According to r²SCAN, Mg3Ge9B36C (No. 160) (remark: without LO-TO splitting) has a highest zone-center phonon frequency of 1062 cm-1.
According to r²SCAN+rVV10, Ga2ZrF6 (P-3m1) has a net magnetic moment of 0.00 μB/atom.
At the r²SCAN+rVV10 level, TlAgSc2(331) surface (No. 225) shows a work function of 3.79 eV.
At the r²SCAN+rVV10 level, NaCl-type CaTe shows a density of 4.35 g/cm³, an energy above competing phases of -998 meV/atom and a cohesive energy of 4.29 eV/atom. When it is measured, the density is 4.33 g/cm³ (B1) and the cohesive energy is 662 kJ/mol (heats of formation).
According to Slack's formula on r²SCAN's elastic constants, zinc-blende BP (F-43m) has a lattice thermal conductivity at 300 K by Slack's formula of 429.69 W/(m K). Experimentally, BP (F-43m) has a thermal conductivity of 350 W/(m K) (300 K).
At the anisotropic Eliashberg theory in r²SCAN level, hexagonal Ni3N shows a superconducting temperature by anisotropic Eliashberg theory in r2SCAN, with any correction for spin-orbit coupling of 0.0 K.
According to r²SCAN, Ru3Hf5(104) surface (No. 123) has a surface energy of 2.16 J/m2.
According to Meep, on r²SCAN, TlAu2TbAs2 (No. 164) has a wire grid's extinction ratio at 365 nm of 26.9 dB and a wire grid's transmittance at 365 nm of 65 %.
According to r²SCAN+rVV10, GaZnAsTe(01-15) surface (No. 160) (remark: may be polar) has a surface energy of 0.76 J/m2.
At the PBEsol level, Ni7Al (I4/mmm) shows a density of 8.56 g/cm³, an energy above competing phases of 8 meV/atom and a states at Fermi level of 1.36 per eV per atom.
At the r²SCAN+rVV10 level, AgCuIn2Se4 (I-4) shows a lattice thermal conductivity in its best direction at 300 K by the Boltzmann equation in r2SCAN of 1.89 W/(m K).
According to HSE06, Zn4KSb3O12 (No. 146) has a calculated band gap of 3.67 eV.